Computed values

B8 AlAs, +1% equibiaxial strain in (0001)
functional: mBEEF
calculated band-gap energy: 0.00 eV
expt.: unstrained AlAs (zinc blende, F-43m): band gap 2.15 eV (300 K, indirect)

CaMgAg2Al2 (space group P-3m1)
functional: PBEsol
average DOS within approximately ±0.2 eV of the Fermi level: 0.425 states/eV per atom

CuGe2P3 (space group Cc)
functional: PET-MAD-S 1.6 (machine-learned potential)
bulk modulus K: 76 GPa
expt.: CuGe2P3 (alloy, F-43m): bulk modulus 86.7 GPa

LaPd6As (space group No. 123)
functional: r2SCAN
second-order elastic constant C33: 161.9 GPa
second-order elastic constant C44: 43.08 GPa
Poisson's ratio from the Hill-averaged bulk and shear moduli: 0.413
v_L (polycrystal): 3.998 km/s
transverse acoustic velocity v_T in polycrystalline form: 1.536 km/s
θ_D from elastic constants: 202.0 K

Mg3Hg2STe4 (space group No. 160), uniaxial [1-100] strain of +3%, laterally clamped
functional: HSE06
calculated E_g^dir: 1.038 eV
total energy per atom referenced to zero strain: 5.669 meV atom⁻¹
uniaxial normal stress (compression negative): 1.847 GPa

SrB2Te4 (space group No. 97)
functional: PBEsol
remark: doubtful: the gap is so narrow that the bands may be crossed or inverted
calculated E_g^dir: 0.421 eV

Rh6CoNiAl8 (space group No. 139)
functional: PBEsol
average DOS within approximately ±0.4 eV of the Fermi level: 0.380 states/eV per atom

TiRhCoCu (space group No. 216)
functional: PBEsol
lowest optical phonon frequency at Γ (imaginary shown as negative): 174.8 cm^-1

FeRh4Zn2Sn (space group No. 123)
functional: r2SCAN
volume: 14.1 A^3/atom

Cu2SnTe3 (space group No. 9), uniaxially strained by -1% along [001]
functional: r2SCAN
maximum first-shell bond length around tellurium: 2.864 Å
strain averaged over the two transverse directions: 0.300 %

Ba4AgYO6 (space group Cmcm), at 20 GPa
functional: r2SCAN
lattice parameter along the a axis: 13.33 Å
cell parameter along the b axis: 5.432 Å
c lattice constant: 10.40 Å
calculated density: 7.424 g/cc
mean NN distance: 2.239 Å
mean distance d_avg of the 4 nearest atoms from the Y site: 2.119 Å

Nb2RuCo3 (space group No. 166), +3% equibiaxial strain in (0001)
functional: r2SCAN
average DOS within approximately ±0.2 eV of the Fermi level: 1.511 states/eV per atom
avg. in-plane stress (+ = tension): 11.58 GPa

C3H5N3O8 (space group No. 36)
functional: HISS
calculated E_g^dir: 6.561 eV

MnAl6Ga2 (space group No. 189)
functional: HSE06
remark: doubtful: it includes the strain energy of another functional's geometry
E_f: 0.11 eV per atom

PbSnS2 (space group No. 38), -1% equibiaxial strain in (001)
functional: rVV10
volume: 25.7 A^3/atom

Au8InSn2 (space group C2/m)
functional: PBEsol
shortest Au nearest-neighbour distance: 2.873 Å
maximum first-shell bond length around gold: 3.209 Å

Kr (space group No. 166), 8 GPa
functional: r2SCAN+D4
volume: 28.6 A^3/atom

Sc3BiN (space group Pm-3m)
functional: r2SCAN
calculated band-gap energy: 0.00 eV

V5Ir (space group No. 65), -1.5% equibiaxial strain in (100)
functional: r2SCAN
lattice parameter along the a axis: 4.366 Å
cell parameter along the b axis: 12.34 Å
c lattice constant: 2.914 Å
calculated density: 9.453 g/cc
mean NN distance: 2.503 Å
shortest V nearest-neighbour distance: 2.485 Å

ZrTiSe2Te2 (space group No. 156), 1.5 GPa
functional: HSE06
calculated band-gap energy: 0.00 eV

Au9Zn2 (space group C2/m)
functional: r2SCAN
E_f: -0.10 eV per atom

MoRh2 (space group No. 139)
functional: TM
E_f: -0.14 eV per atom

CaZr4N5 (space group No. 87)
functional: PET-OMat-S (machine-learned potential)
remark: without LO-TO splitting
ω_max(Γ): 554 cm^-1

Ge2SeTe, two-dimensional structure, uniaxial Δa/a_0 = +3%, with a the shortest lattice vector
functional: PBEsol
remark: doubtful
IP: 4.36 eV

C6H2Br2N2O (space group No. 19), 1 GPa
functional: LDA
remark: doubtful
directionally averaged hole effective mass (harmonic mean): 5.498 m₀

Mn3AuN (space group No. 115)
functional: MACE-MPA-0 (machine-learned potential)
E_f: -0.24 eV per atom

PdCu (space group No. 166)
functional: HSE06
remark: doubtful: it includes the strain energy of another functional's geometry
E_f: -0.18 eV per atom
expt.: PdCu (Pm-3m): formation enthalpy -25.3 kJ/mol

Ga2B2P3Sb (space group No. 160), +1.5% equibiaxial strain in (0001)
functional: TASK
m_e*: 0.20 m₀

ZnCd3TeSe3 (space group R3m)
functional: PBE0-1/3
calculated band-gap energy: 2.63 eV

WTi2S2Se4 (space group No. 156), -3% equibiaxial strain in (0001)
functional: PET-OMat-S+D3(BJ) (machine-learned potential)
total energy per atom referenced to zero strain: 23.94 meV atom⁻¹
avg. in-plane stress (+ = tension): -6.336 GPa

MgScIr4 (space group No. 216)
functional: PBEsol+SOC
average DOS within approximately ±0.2 eV of the Fermi level: 0.921 states/eV per atom

VRuCoGa (space group No. 216)
functional: SevenNet-l3i5 (machine-learned potential)
lowest optical phonon frequency at Γ (imaginary shown as negative): 112.3 cm^-1